With PBE+D3, we obtain for LiBa4Ga5Se12 (space group P-421c, #114) a volume of 27 Å³ per atom. As measured, LiBa4Ga5Se12 (P-421c) has a volume of 27.35 Å³/atom (93 K, diffraction).

Calculations on C14 ScFe2 with LAK yield a net moment of 1.2 μB per atom. As measured, ScFe2 (P63/mmc) has a net moment of 0.967 μB/atom (at 4.2 K, by magnetometry).

Calculations on Ba2B10O17 (space group P-1, #2) (at the r²SCAN equilibrium geometry) with r2SCAN0 yield a calculated band gap of 8.7 eV.

Calculations on RbSc(SeO3)2 (space group P63mc, #186) with hybrid DFT (HSE06) yield a calculated least direct gap of 6.02 eV. Measurements on it find an optical gap of 4.9 eV (298 K, UV-vis diffuse reflectance).